La2N2S (C2/c)
functional: phonons at Γ and the response to a field (r²SCAN+rVV10)
εs (AMSET input): 24.6
polar phonon effective energy ħω_eff: 42 meV

CaNiAs2O7 (P-1), (010) surface
functional: r²SCAN+U
γ_surf: 0.36 J m-2

wurtzite-stannite CZSiS
functional: r2SCAN
optical dielectric constant calculated with r2SCAN: 6.57

PbCuAsO4 (P2/c), temperature: 300
functional: Boltzmann equation in r²SCAN+U+rVV10
average lattice thermal conductivity at 300 K from the Boltzmann transport equation with r2SCAN+U: 1.87 W/m·K
lattice thermal conductivity along the least conductive direction at 300 K (BTE, r2SCAN+U): 1.54 W/m·K
κL,max/κL,min at 300 K from the r²SCAN+U phonon BTE: 1.53
mean relative phonon linewidth at 300 K (BTE, r2SCAN+U): 3.27 %
wave-like tunneling fraction of the lattice thermal conductivity at 300 K from the Boltzmann transport equation with r2SCAN+U: 10.95 %

BaMnF4 (barium manganese tetrafluoride) (Cmc21)
functional: r²SCAN+U
mass density: 4.66 g cm⁻³
E_hull (compound itself excluded from the hull): -5 meV per atom
experiment: density = 4.59 g/cm³

Mg2ZrIn3 (P4/mmm)
functional: r2SCAN
average volume per atom: 22.3 Å^3/atom

AgAl3As2Te2 (P-4m2)
functional: HSE06
computed bandgap: 1.53 eV

CdGa4P4S (R3m)
functional: HSE06
formation energy from the elements: -0.55 eV per atom

RbLa2Mn2O7 (I4/mmm)
functional: PBEsol+DMFT at 600 K
sensitivity of the electrical resistivity to a factor-of-ten decrease in the assumed scattering rate: 8 %
electronic contribution to the thermal conductivity of the paramagnetic phase at 600 K (DMFT): 1.6 W/m·K
DMFT power factor in the paramagnetic state at 600 K: 0.3 μW/(cm K²)

GaAl2N3 (Cm)
functional: an optimally tuned hybrid (PBE-based)
tuned fraction of short-range exact exchange: 26.4 %
position variance ⟨r²⟩ − ⟨r⟩² of the tuning Wannier function: 1.37 Å²

PdZn2 (Cmm2)
functional: r2SCAN
average volume per atom: 14.0 Å^3/atom

BaCuZnF7 (P21/c)
functional: r²SCAN+U
shear modulus G: 31 GPa
elastic modulus: 81 GPa

Li3YS3 (R-3), (0001) surface
functional: r2SCAN
ionization energy: 5.02 eV

MgSiAsP (Cc)
functional: r²SCAN+rVV10
magnetic moment: 0.00 Bohr magnetons per atom

Mg2HgTe3 (Cc)
functional: phonons at Γ and the response to a field (r²SCAN+rVV10)
εs (AMSET input): 10.6
polar phonon effective energy ħω_eff: 16 meV

Ho2IrCu (P21/m)
functional: r2SCAN
ħω_p (r²SCAN): 3.85 eV
ρ(300 K) for 8 nm × 8 nm wire from r2SCAN: 40.7 μΩ-cm
Ziman resistivity ρe-ph at T = 77 K: 7.68 μΩ-cm
Drude relaxation time at 300 K (r2SCAN): 9.0 fs
phonon-limited temperature coefficient of resistivity α (r2SCAN, 300 K): 0.344 % per K
resistivity ratio of the least conductive to the most conductive direction at the r2SCAN level: 1.88

CsBeF3 (Pnma)
functional: HSE06+D3
remark: with a line 90% as strong at 806 cm⁻¹
HSE06 frequency of the most intense IR mode: 928 1/cm

CaCd2O3 (Immm)
functional: r2SCAN
formation energy from the elements: -1.93 eV per atom

thiogallate-type cadmium aluminum selenide
functional: r2SCAN
optical dielectric constant calculated with r2SCAN: 5.52

Na2MgSiO4 (Pc)
functional: r2SCAN
average volume per atom: 12.6 Å^3/atom
experiment: volume = 12.65 Å³/atom (diffraction)

InNbS2 (P-6m2)
functional: r²SCAN+rVV10
bulk modulus K: 62 GPa

Ca3HgO4 (Pmmn)
functional: a learned potential, harmonic, on a structure that the potential relaxed and DFT didn't
frequency of the softest zone-centre optic mode with a machine-learning interatomic potential (negative when imaginary): 41 1/cm
maximum phonon frequency at Γ from a machine-learned interatomic potential (no NAC): 478 1/cm
lowest vibrational wavenumber among modes that double the unit cell (machine-learned force field, negative when imaginary): 28 1/cm
wavenumber of the largest imaginary mode from a machine-learned force field (written as negative, 0 if absent): 0 1/cm
highest phonon frequency from a machine-learned interatomic potential: 545 1/cm
average phonon frequency from a machine-learning interatomic potential: 279 1/cm

AgCuAl2S4 (I-4), (102) surface
functional: r²SCAN+rVV10
γ_surf: 0.79 J m-2

LiHfON (I41md)
functional: DD-RSH-CAM with spin-orbit coupling
computed excess of the smallest direct bandgap over the fundamental bandgap at the DD-RSH-CAM level: 0.44 eV